DFT results

compound	space group	case	theory	result	expt.
ordered WS0.25Se1.75	P3m1	H_i⁰ defect, vs. pure elements, 36 atoms/cell	PBE+D3(BJ)	formation enthalpy 1.16 eV	-
IrNiCuAl3 (1 1 0)	P4mm	slab thickness = 4.2 Å	SevenNet-0 (machine-learned potential)	γ_surf 1.39 J/m^2	-
zinc-blende ScN	F-43m	-	DFT-PBE	calculated band-gap energy 2.42 eV	ScN (rock salt, Fm-3m): band gap 1.2 eV (ARPES)
HfZr2SnO8	I-4	-	DFT-PBEsol	cell volume per atom 11.1 Å3/atom	-